1. Y2TeSeF2 in C2/m: r2SCAN meta-GGA low-frequency dielectric constant 18.1
2. Ga2AlP2Sb in I-4m2: mBJ average electron effective mass 0.19 m₀
3. V₂CGe in P6₃/mmc, no. 194, at 9 GPa: r2SCAN meta-GGA atomic volume 11.3 Å³/atom
4. Ba10MgCd in I4/mmm: r2SCAN meta-GGA bulk modulus B 10 GPa
5. Ba₂SrZr₃O₉ in P6₃/mmc, no. 194: r2SCAN meta-GGA E_form -3.51 eV atom⁻¹
6. ZrTiNi in P4/nmm, no. 129: PET-OMat-S (machine-learned potential) elastic constant C44 45.09 GPa, ν_H 0.353, longitudinal wave speed c_L in a polycrystal 5.148 km s⁻¹, transverse sound velocity v_t of the polycrystalline aggregate 2.453 km s⁻¹, Debye temperature from elastic wave velocities 322.2 K
7. CdAlSbSe in R3m, -3.6% biaxial strain in the (0001) plane: r2SCAN meta-GGA atomic volume 27.6 Å³/atom
8. Li₄CuNBrCl in Imm2, no. 44: optPBE-vdW calculated minimum direct energy gap 1.422 eV
9. chalcopyrite CuGaTe₂, -1.5% uniaxial strain along [110]: HSE06 hybrid DFT (remark: without LO-TO splitting) highest phonon wavenumber at q = 0 (without LO–TO splitting) 212 1/cm
10. D1a MoNi₄: r²SCAN+rVV10 calculated band-gap energy 0.00 eV; vs lab value: band gap = 0 eV (metallic, no gap)
11. Mg₃Ag₂In in P4/mmm, no. 123: HSE06 hybrid DFT (remark: doubtful: it relaxed to a cell whose proportions differ from the given one's by over 8%) atomic volume 19.9 Å³/atom
12. HfTaB₄ in Pmmm, no. 47: SevenNet-l3i5 (machine-learned potential) E_form -0.86 eV atom⁻¹
13. Ba₆Sr₂CaZn₃ in Cmm2, no. 35: HISS+SOC atomic volume 47.5 Å³/atom
14. PS in C2/c, at 2 GPa: DFT-LDA atomic volume 18.9 Å³/atom; vs lab value: PS (C2/c) at ambient pressure: volume = 23.57 Å³/atom (diffraction)
15. Nb₂W₂C₃ in R3m, no. 160: r²SCAN+rVV10+SOC atomic volume 11.7 Å³/atom
16. Nb₁₀MnRe in I4/mmm, no. 139: GGA-PBEsol D(E) averaged from about 0.4 eV below to about 0.4 eV above E_F 0.945 states/eV per atom, polycrystalline shear modulus in the Voigt-Reuss-Hill approximation 59.56 GPa, VRH Young's modulus 162.8 GPa, frequency of the highest optical mode at Γ in the computed cell 252.2 1/cm, excess enthalpy over a mechanical mixture of P4/mmm Nb₅Mn and P4/mmm Nb₅Re 3.468 meV/atom, ν_H 0.367
17. Mn₂RhB₂ in Cmmm, no. 65: r2SCAN meta-GGA atomic volume 10.0 Å³/atom
18. 9R-BaRuO3 in R-3m, +1.6% uniaxial strain along [0001]: r²SCAN+SOC atomic volume 13.8 Å³/atom; vs lab value: unstrained BaRuO3 (R-3m): volume = 13.78 Å³/atom (diffraction)
19. Li₂Nb₂Se₃S in P3m1, no. 156, -1.5% uniaxial strain along [11-20]: r2SCAN meta-GGA elastic strain energy 1.964 meV/atom, uniaxial tensile stress (negative in compression) -2.418 GPa
20. AgZn₂GaO₄ in I4̄2m, no. 121: SevenNet-0 (machine-learned potential) (remark: without LO-TO splitting) highest phonon wavenumber at q = 0 (without LO–TO splitting) 601 1/cm
21. RbMgSbI6 in P312: HSE06 hybrid DFT E_form -1.00 eV atom⁻¹
22. LiCd₂GaSe₄ in I4̄, no. 82: GGA-PBEsol average electron effective mass 0.13 m₀
23. CsRbCa₂Sb₂ in P4mm, no. 99: PET-MAD-S 1.6 (machine-learned potential) elastic constant C44 7.49 GPa, ν_H 0.255, longitudinal wave speed c_L in a polycrystal 3.017 km s⁻¹, transverse sound velocity v_t of the polycrystalline aggregate 1.731 km s⁻¹, Debye temperature from elastic wave velocities 164.4 K
24. Pd₅Sn in C2, no. 5: DFT-LDA D(E) averaged from about 0.2 eV below to about 0.2 eV above E_F 0.664 states/eV per atom
25. WB₂ in Pmmn, no. 59: TM atomic volume 9.4 Å³/atom; vs lab value: WB2 (P6/mmm): volume = 8.03 Å³/atom (diffraction)
26. Y₃CuPbS₇ in P6₃, no. 173: GGA-PBEsol (remark: doubtful) low-frequency dielectric constant 19.5
27. tetragonal SrHfO₃, -1.5% biaxial strain in the (110) plane: r2SCAN meta-GGA low-frequency dielectric constant 35.5; vs lab value: unstrained SrHfO3 (orthorhombic perovskite, Pnma): static permittivity = 26.2 (300 K, parallel-plate capacitance)
28. CsKLiInCl₆ in P3m1, no. 156: r2SCAN meta-GGA calculated band-gap energy 4.20 eV
29. In₂BiSbS₆ in Pmn2₁, no. 31: GW (G0W0@HSE06) calculated band-gap energy 2.55 eV
30. BiAsS₃ in Pmn2₁, no. 31: vdW-DF2 (remark: doubtful: the cell and its end members may not have kept one structure) excess enthalpy over a mechanical mixture of Pnma As₂S₃ and Pnma Bi₂S₃ 33.71 meV/atom
31. Y₂ZrP₃ in Fmmm, no. 69: rSCAN calculated band-gap energy 0.00 eV
32. Ru₄AlSn₃ in Im3̄m, no. 229: DFT-LDA (remark: doubtful: it includes the strain energy of another functional's geometry) E_form -0.22 eV atom⁻¹